First-principles data

Q: What does MACE-MPA-0 (machine-learned potential) give for FeMoB$_{8}$ (space group C2/m) (under uniaxial strain of -0.75% in the [010] direction)?
A: The V/N is 7.9 Å^3/atom.

Q: What does GFN1-xTB (tight binding) give for SnGa$_{4}$O$_{8}$ (space group C2/m) (biaxially strained by +3% in the (100) plane)?
A: The strain energy is 14.67 meV per atom and the average of the two in-plane principal stresses (tension taken as positive) is 6.574 GPa.

Task: estimate the SevenNet-l3i5 (machine-learned potential) result for LuYO$_{3}$ (space group R$\bar{3}$c).
Answer: V/N 14.1 Å^3/atom

Q: What does HSE06@PBE give for β-silicon nitride (initial space group P63/m)?
A: The calculated E$_{g}$ is 5.68 eV.
Experiment gives Si3N4 (Fd-3m) a band gap of 4.85 eV (powder, soft X-ray emission and absorption).

Task: estimate the rSCAN result for ZnMnCd$_{2}$Te$_{4}$ (space group Cm).
Answer: magnetization M 0.62 μ_B/atom

Task: estimate the PET-MAD-S 1.6 (machine-learned potential) result for CSi$_{9}$ (space group R3m).
Answer: heat of formation 0.19 eV atom⁻¹

Task: estimate the GGA-PBEsol result for wurtzite silicon carbide (+2.4% equibiaxial strain in (10$\bar{1}$0), other strain components zero).
Answer: lowest ω$_{opt}$(Γ) (< 0 if imaginary) 252.8 cm^-1

Q: What does r2SCAN meta-GGA give for perovskite cesium cadmium fluoride?
A: The V/N is 17.9 Å^3/atom.

Q: What does SevenNet-l3i5 (machine-learned potential) give for CuAu-I-type Ga$_{2}$AsSb?
A: The B$_{0}$ is 48 GPa.

Q: What does MACE-MPA-0 (machine-learned potential) give for Zr$_{2}$LaKO$_{6}$ (space group I$\bar{4}$2m) (biaxially strained by +3% in the (100) plane)?
A: The strain energy is 20.17 meV per atom and the average of the two in-plane principal stresses (tension taken as positive) is 7.129 GPa.

Q: What does GGA-PBEsol give for CrMoW$_{2}$N$_{4}$ (space group P$\bar{3}$m1) (remark: doubtful: the average over energy may be far from the value at the Fermi level itself, and can even change the other way)?
A: The near-Fermi-level density of states (DOS, window half-width ≈ 0.2 eV) is 0.466 states/eV per atom.

Q: What does GGA-PBE give for nitratine (sodium nitrate) (biaxially strained by -3% in the (0001) plane)?
A: The lattice strain perpendicular to the (0001) planes is 3.401 %.

Q: What does rev-vdW-DF2 give for Mg2CdSnS4 (space group Pmm2)?
A: The calculated E$_{g}$ is 0.30 eV.

Task: estimate the GGA-PBEsol result for tetragonal calcium titanate (space group I4/mcm).
Answer: calculated smallest direct gap 2.336 eV
Measurements on CaTiO3 (orthorhombic perovskite, Pnma) find a smallest direct gap of 3.5 eV (Gamma-Gamma, approximate).

Q: What does GGA-PBE give for Al$_{2}$CoRu (space group P4/mmm)?
A: The lowest ω$_{opt}$(Γ) (< 0 if imaginary) is 173.8 cm^-1.

Task: estimate the WC result for AlB2-type niobium diboride (space group P6/mmm) (under uniaxial strain of +1.5% in the [1$\bar{1}$00] direction).
Answer: near-Fermi-level density of states (DOS, window half-width ≈ 0.2 eV) 0.338 states/eV per atom and average v$_{F}$ 8.099 10⁵ m/s